Within r2SCAN, CsCl-type CuPd is found to have a DOS near EF (about ±0.2 eV) of 0.569 states/eV per atom, a Fermi-surface average of vF of 4.347 10⁵ m/s, an isotropic shear modulus μ (Hill approximation) of 50.59 GPa, an aggregate Young's modulus Y (VRH) of 138.3 GPa, an elastic constant C11 of 196.8 GPa and an elastic constant C12 of 161.6 GPa.
Within PW91, bcc sodium (external pressure of 2 GPa) is found to have an average volume per atom of 30.4 Å³ per atom. As measured, Na (Im-3m) at ambient pressure has a volume of 37.71 Å³/atom (5 K, diffraction).
Within HSE03, β-cristobalite SiO2 in I-42d is found to have a calculated band gap of 7.36 eV. In the lab, SiO2 (quartz, P3121) shows a band gap of 9.0 eV (approximate).
cadmium thiogallate (CdGa2S4) was studied in PBEsol, where its Debye temperature from elastic constants equals 279.2 K. Experimentally, CdGa2S4 (phase not stated) has a Debye temperature of 373 K (80 K, calorimetric, effective value from heat capacity at the stated temperature).
pyrite-type RuS2 in Pa-3 was studied in HSE06, where its calculated band gap equals 1.55 eV. In experiments on it, the band gap is 1.22 eV (single crystal, optical absorption).
Ni3N (nickel nitride) in P6_322, no. 182 was studied in HSEsol, where its calculated band gap equals 0.00 eV.
Ca1 Li2 O4 Pb1 in I-42m, no. 121 was studied in PBEsol, where its E_f equals -1.87 eV per atom.
ordered In0.5Sc0.5N in P-4m2, no. 115 (constrained to the InGaN2 lattice) was studied in PBEsol (remark: doubtful), where its ne − no equals -0.026.
Within PBE, B2 TiRu ((110)-plane biaxial strain: +2%) is found to have a lowest zone-center optical phonon frequency (negative if imaginary) of 195.9 cm-1.
cubic perovskite potassium calcium fluoride was studied in PBE+D3 (remark: doubtful), where its average volume per atom equals 16.5 Å³ per atom.
Within PBE+D3(BJ), CaSi2Ge2 in P-3m1 is found to have a DOS near EF (about ±0.2 eV) of 0.261 states/eV per atom.
Within EAM (force field), Al1 Pb3 in Pm-3m, no. 221 (remark: doubtful: the cell and its end members may not have kept one structure) is found to have a ΔH_mix from the Fm-3m end members Pb and Al of 158.2 meV atom⁻¹.
Within PBE+D3, BN in F-43m (at 2 GPa) is found to have a reciprocal of the direction-averaged inverse hole effective mass of 0.522 m0.
Within vdW-DF-cx, Al2 Ga1 N3 in Immm, no. 71 is found to have a CBM effective mass of 0.38 m0.
Within PBEsol, AlBNAs in R3m (-2% biaxial strain in the (0001) plane) is found to have an ε⊥ (normal to the (0001) plane) of 0.660 %.
Within PBEsol, As2 Ca1 Mo2 in I4/mmm, no. 139 is found to have a density ρ of 6.498 g/cm3, a mean distance to the closest neighbouring atom of 2.696 Å, a lattice parameter along the a axis of 3.800 Å, a c of 13.51 Å and an average nearest-neighbor distance at the 4-coordinate Mo site of 2.586 Å.
Within PET-OMat-S (machine-learned potential), hexagonal magnesium diboride ((11-20)-plane biaxial strain: -2.4%) (remark: without LO-TO splitting) is found to have an ω_max(Γ) of 711 cm-1.
Within LDA, Li8SnO6 (octalithium stannate) in R-3, no. 148 is found to have a CBM effective mass of 0.64 m0.
ordered In0.5Al0.5N in R-3m, no. 166 was studied in PET-OMAD-S (machine-learned potential), where its isotropic shear modulus μ (Hill approximation) equals 131.9 GPa, its aggregate Young's modulus Y (VRH) equals 324.3 GPa, its elastic constant C11 equals 410.7 GPa, its elastic constant C12 equals 148.4 GPa, its elastic constant C13 equals 59.83 GPa and its elastic constant C33 equals 441.6 GPa.
Within PBEsol, CaMoO4 (calcium molybdate) in I4_1/amd, no. 141 is found to have an average volume per atom of 14.8 Å³ per atom. When CaMoO4 (I41/a) is measured, the volume is 12.99 Å³/atom (298 K, diffraction).
ZrHfC in R3m was studied in PBEsol, where its (ρλ)_avg over directions equals 14.52 10⁻¹⁶ Ω m², its basal-plane resistivity scaling figure of merit (ρ0λ) equals 12.83 10⁻¹⁶ Ω m², its bulk resistivity × MFP, c direction equals 19.73 10⁻¹⁶ Ω m², its Poisson's ratio (Voigt–Reuss–Hill average) equals 0.266, its longitudinal sound speed in the polycrystalline material equals 4.992 km s⁻¹ and its S-wave velocity of the polycrystalline material equals 2.817 km s⁻¹.
WC-type molybdenum monocarbide was studied in PBEsol, where its 300 K lattice-scattering resistivity in the basal plane equals 7.230 micro-ohm cm, its c-axis electron-phonon resistivity at room temperature equals 8.527 micro-ohm cm, its λe-ph equals 0.174 and its electron mean free path at room temperature equals 23.28 nm. When MoC (hexagonal) is measured, the resistivity is 50 μΩ cm. When MoC (phase not stated) is measured, the resistivity is 49 μΩ cm (293 K) and the electron–phonon coupling constant is 0.67.
Within PBE, Zr3MoN4 in P-6m2 is found to have an E_f of -1.26 eV per atom.
Within PBEsol, rock-salt InSe in Fm-3m is found to have an average volume per atom of 24.5 Å³ per atom.